Computed values

When zinc-blende GaAs in F-43m is calculated with PBE0, the incompressibility is 74 GPa. As measured, it has a bulk modulus of 74.8 GPa (zincblende).
We ran optB88-vdW on PbFeO(BO3) in Pnma and found that its C$_{33}$ is 146 GPa, its C$_{44}$ is 65.0 GPa and its C$_{66}$ is 31.2 GPa.
We ran r2SCAN on hexagonal CW and found that its ΔH$_f$ is -0.18 eV per atom. In experiments on CW (P-6m2), the formation enthalpy is -9.67 kcal/mol (α, 298.15 K).
When B19 PdTi in Pmma, no. 51 is calculated with vdW-DF2, the total magnetic moment per atom is 0.00 Bohr magnetons per atom.
We ran r2SCAN on 2H-SZn and found that its incompressibility is 78 GPa. In the lab, it shows a bulk modulus of 76.4 GPa (single crystal).
When InPd in Pm$\bar{3}$m, no. 221 is calculated with HSEsol, the average volume per atom is 16.9 A^3/atom.
We ran PBE on B$_2$Bi$_2$O$_7$Zn in Pba2, no. 32 and found that its length of lattice vector a is 10.956 Å, its lattice parameter b is 11.140 Å and its lattice parameter c is 4.952 Å. Experiment gives it a = 10.823, b = 11.016, c = 4.884 Å (293 K, diffraction, on the paper's own axes).
We ran revTPSS on N$_4$Th$_3$ in R$\bar{3}$m, no. 166 and found that its length of lattice vector a is 3.880 Å and its lattice parameter c is 27.085 Å. In the lab, it shows a = 3.875, c = 27.39 Å (diffraction).
When MnP-type NiSi is calculated with PBE0, the G$_{iso}$ is 95.0 GPa, the effective isotropic Young modulus Y is 244 GPa, the Poisson's ratio of a randomly oriented polycrystal is 0.283, the C$_{11}$ is 306 GPa, the C$_{12}$ is 178 GPa and the C$_{13}$ is 89.8 GPa. In experiments on NiSi (Pnma), the Young's modulus is 132 GPa (average in polycrystalline thin film).
We ran r2SCAN+rVV10 with independent particles and HSE06's gap, where absorption reaches 1 per μm on orthorhombic GeS (using the r2SCAN-rVV10 relaxed structure) and found that its calculated E$_g$ (optical) is 2.37 eV. Experiment gives it a band gap of 1.6 eV.
We ran optB86b-vdW on SrFe2As2 in I4/mmm (remark: the same as without the splitting, since it is a metal in optB86b-vdW) and found that its maximum Gamma-point phonon wavenumber with the LO-TO correction is 293 cm^-1.
We ran BEEF-vdW on Bi$_2$Fe$_4$O$_9$ in Pbam, no. 55 and found that its ΔH$_f$ is -1.31 eV per atom.
When chalcopyrite As$_2$CdGe is calculated with r2SCAN, the G$_{iso}$ is 31.1 GPa, the effective isotropic Young modulus Y is 79.8 GPa, the Poisson's ratio of a randomly oriented polycrystal is 0.283, the C$_{11}$ is 92.4 GPa, the C$_{12}$ is 46.2 GPa and the C$_{13}$ is 48.6 GPa. Experimentally, As2CdGe (I-42d) has a shear modulus of 28 GPa, a Young's modulus of 76.2 GPa, a Poisson's ratio of 0.32, a C11 of 98 GPa (single crystal), a C12 of 60.5 GPa (single crystal) and a C13 of 59.7 GPa (tetragonal, single crystal, 298 K).
We ran r2SCAN+rVV10 on 9R-BaO$_3$Ru in R$\bar{3}$m, no. 166 (remark: without LO-TO splitting) and found that its highest optical phonon frequency at Γ is 643 cm^-1. Experiment gives it a highest zone-centre phonon of 625 cm⁻¹ (9-layer polytype, single crystal, 300 K, Raman scattering).
When BaF$_4$Fe in Cmc2$_1$, no. 36 is calculated with r2SCAN+D3, the m$_{spin}$(Fe) is 3.36 μ_B. Experimentally, BaF4Fe (Cmc21) has an ordered moment of 4.2 μB (for Fe).
When L10 HgPt is calculated with r2SCAN, the sound velocity, longitudinal is 3.37 km s⁻¹, the S-wave velocity V$_S$ is 1.40 km s⁻¹ and the Θ$_D$ is 180 K. As measured, HgPt (tetragonal, P4/mmm) has a Debye temperature of 206 K (from recoil-free fraction, in two-phase HgPt/Hg2Pt sample, 199Hg Mössbauer spectroscopy).
We ran r2SCAN on BaEu$_2$O$_5$Zn in Pnma, no. 62 and found that its average volume per atom is 14.5 A^3/atom. When BaEu2O5Zn (Pnma) is measured, the volume is 14.48 Å³/atom (diffraction).
When aluminate sodalite Al$_6$Ca$_4$O$_{16}$W in I$\bar{4}$3m, no. 217 is calculated with HSEsol, the C$_{33}$ is 117 GPa, the C$_{44}$ is 57.1 GPa and the C$_{66}$ is 57.1 GPa.
When Ba2InSbSe5 in Cmc21 is calculated with revPBE+D3, the ΔH$_f$ is -1.22 eV per atom.
When Bi$_2$I$_4$O$_{13}$ in P2$_1$2$_1$2$_1$, no. 19 is calculated with optB86b-vdW, the length of lattice vector a is 5.667 Å, the lattice parameter b is 12.350 Å and the lattice parameter c is 16.907 Å. When it is measured, a = 5.683, b = 12.394, c = 16.849 Å (163 K, diffraction, on the paper's own axes).
When OS$_6$Sn$_2$Sr$_2$Zn in P$\bar{4}$2$_1$m, no. 113 is calculated with PBEsol, the ΔH$_f$ is -1.24 eV per atom.
When orthorhombic AlGdO$_3$ is calculated with PBEsol, the incompressibility is 197 GPa. Experimentally, AlGdO3 (Pnma) has a bulk modulus of 191 GPa (orthorhombic perovskite, single crystal, single-crystal XRD).
We ran r2SCAN+rVV10 on 413 MAX phase AlN$_3$Ti$_4$ and found that its G$_{iso}$ is 166 GPa, its effective isotropic Young modulus Y is 397 GPa, its Poisson's ratio of a randomly oriented polycrystal is 0.194, its C$_{11}$ is 444 GPa, its C$_{12}$ is 110 GPa and its C$_{13}$ is 110 GPa. In experiments on it, the shear modulus is 127 GPa (polycrystal, 295 K, ultrasonic pulse-echo), the Young's modulus is 310 GPa and the Poisson's ratio is 0.22.
We ran MS2 on Ba$_2$Cl$_2$Cu$_3$O$_4$ in I4/mmm, no. 139 and found that its sound velocity, longitudinal is 4.42 km s⁻¹, its S-wave velocity V$_S$ is 2.38 km s⁻¹ and its Θ$_D$ is 272 K.